First-principles data

According to DFT-PBEsol, Na2PbSe2O8 (R-3m, #166) (remark: without LO-TO splitting) has a highest-frequency Γ mode without LO–TO splitting of 860 cm-1.
At the HSE12 level, VRh3 (Pm-3m, #221) ([111] axis strained uniaxially by -1.5%) (remark: without LO-TO splitting) shows a highest-frequency Γ mode without LO–TO splitting of 266 cm-1.
According to PET-OMat-S (machine-learned potential), MgScIrGe (F-43m, #216) (remark: without LO-TO splitting) has a highest-frequency Γ mode without LO–TO splitting of 310 cm-1.
Experiment gives Ge3Si7 (alloy, Fd-3m) a highest zone-centre phonon of 499 cm⁻¹ (film, Raman). At the MACE-MPA-0 (machine-learned potential) level, Ge3Si7 (R3m, #160) ((0001)-plane biaxial strain: -0.75%) (remark: without LO-TO splitting) shows a highest-frequency Γ mode without LO–TO splitting of 417 cm-1.
According to DFT-PBEsol, WPt2Al (P4/mmm, #123) (remark: without LO-TO splitting) has a highest-frequency Γ mode without LO–TO splitting of 322 cm-1.
At the PBEsol+U level, SbOBr (P4/nmm, #129) (remark: without LO-TO splitting) shows a highest-frequency Γ mode without LO–TO splitting of 476 cm-1.
At the DFT-r2SCAN level, Ba2YAu5S6 (C2/m, #12) (in the Ba2YAg5S6 lattice) (remark: without LO-TO splitting) shows a highest-frequency Γ mode without LO–TO splitting of 323 cm-1.
According to MACE-MPA-0 (machine-learned potential), TaNb5AsP5 (Imm2, #44) (remark: without LO-TO splitting) has a highest-frequency Γ mode without LO–TO splitting of 306 cm-1.
At the PET-OMat-S (machine-learned potential) level, Mn5Pt (Cmmm) (remark: without LO-TO splitting) shows a highest-frequency Γ mode without LO–TO splitting of 235 cm-1.
According to DFT-r2SCAN, Zn2Cu (P4/nmm, #129) (under biaxial strain of -3.6% in the (001) plane, other dimensions fixed) (remark: without LO-TO splitting) has a highest-frequency Γ mode without LO–TO splitting of 253 cm-1.
According to DFT-r2SCAN, wolframite-type ScNbO4 (P2/c) (remark: without LO-TO splitting) has a highest-frequency Γ mode without LO–TO splitting of 821 cm-1.
Experiment gives unstrained MgSiO3 (R-3) a highest zone-centre phonon of 802 cm⁻¹ (powder, 293 K, Raman spectroscopy). At the DFT-HSE06 level, MgSiO3 post-perovskite (Cmcm, #63) ([010], [100] shear strain component = +2.25%) (remark: without LO-TO splitting) shows a highest-frequency Γ mode without LO–TO splitting of 838 cm-1.
At the PET-OMat-S (machine-learned potential) level, RhPd5 (P4/mmm, #123) ((100)-plane biaxial strain: -2%) (remark: without LO-TO splitting) shows a highest-frequency Γ mode without LO–TO splitting of 226 cm-1.
According to DFT-r2SCAN, Sn2Ge2SSe3 (R3m, #160) ([11-20] axis strained uniaxially by -0.75%) (remark: without LO-TO splitting) has a highest-frequency Γ mode without LO–TO splitting of 243 cm-1.
According to DFT-HSE06, Sn3NO4F3 (R3, #146) (remark: without LO-TO splitting) has a highest-frequency Γ mode without LO–TO splitting of 1425 cm-1.
At the DFT-PBEsol level, SrPdSi3 (I4mm, #107) (remark: without LO-TO splitting) shows a highest-frequency Γ mode without LO–TO splitting of 349 cm-1.